HSE06 predicts that Fe2 Mn1 Ni1 (Fm3̄m, no. 225) has an electronic DOS in a window of about ±0.2 eV centered on the Fermi energy of 0.365 states/eV per atom, a near-E_F spin polarization of -35.43 % and a highest spin magnetic moment among all atomic sites of 4.034 Bohr magnetons.
GGA-PBEsol gives ZnSe (P63mc) an average volume per atom of 22 Å^3/atom. In the lab, ZnSe (F-43m) shows a volume of 22.55 Å³/atom (diffraction).
SevenNet-l3i5+D3(BJ) (machine-learned potential) gives cubic SnTiO3 (Pm-3m) (started as Pm-3m) an average volume per atom of 12 Å^3/atom.
LAK gives Cu4 Ge1 Mg2 S6 Se2 Si1 (Cm, no. 8) (at 5 GPa) an electron effective mass of 0.40 m₀.
GGA-PBEsol gives Ag1 Fe1 Ga2 Rh4 (P4/mmm, no. 123) a total magnetic moment per atom of 0.6 μB per atom.
GGA-PBEsol gives Ir8Li3CuGe4 (I4/mmm) (remark: without LO-TO splitting) a highest-frequency Γ mode without LO–TO splitting of 488 cm⁻¹.
LDA gives Co1 Ge1 Mn1 (P6₃/mmc, no. 194) an electronic DOS in a window of about ±0.2 eV centered on the Fermi energy of 0.833 states/eV per atom, a near-E_F spin polarization of -16.24 % and a highest spin magnetic moment among all atomic sites of 2.239 Bohr magnetons. As measured, it has an ordered moment of 2.4 μB (hexagonal Ni2In-type, for Mn, NMR).
GGA-PBEsol gives HfZrAg8 (C2/m) (+3.6% uniaxial strain along [100], other dimensions held) an electronic DOS in a window of about ±0.2 eV centered on the Fermi energy of 0.437 states/eV per atom, a strain energy of 12.52 meV per atom and an axial stress under uniaxial loading (tensile positive) of 6.034 GPa.
r²SCAN gives Pb2 Ta1 (P6₂22, no. 180) an average volume per atom of 23 Å^3/atom.
vdW-DF predicts that Co8 Nb2 Ni1 Ta1 (P3m1, no. 156) has an electronic DOS in a window of about ±0.4 eV centered on the Fermi energy of 1.286 states/eV per atom, a near-E_F spin polarization of -5.22 % and a highest spin magnetic moment among all atomic sites of 0.452 Bohr magnetons.
GGA-PBEsol predicts that Al2 La1 O6 Y1 (Imm2, no. 44) has an electron effective mass of 0.78 m₀.
GGA-PBEsol gives SnReF6 (R-3) a formation energy from the elements of -2.1 eV per atom.
EAM (force field) predicts that Cu9 Ni1 Pt2 (Cmmm, no. 65) (+3% biaxial strain in the (001) plane) has a strain energy of 7.206 meV per atom and a mean in-plane stress σ_∥ (positive = tensile) of 2.938 GPa.
r²SCAN gives Ga1 Li1 Mn2 O6 (R3, no. 146) (spins alternating (0001) planes) a computed direct gap E_g,dir of 1.695 eV.
MACE-MPA-0 (machine-learned potential) predicts that CuZr (Pm-3m) has a formation energy from the elements of -0.1 eV per atom.
GGA-PBEsol gives CoSn4 (P4/nbm) (-0.5% biaxial strain in the (001) plane) (remark: doubtful) an electronic DOS in a window of about ±0.2 eV centered on the Fermi energy of 0.405 states/eV per atom.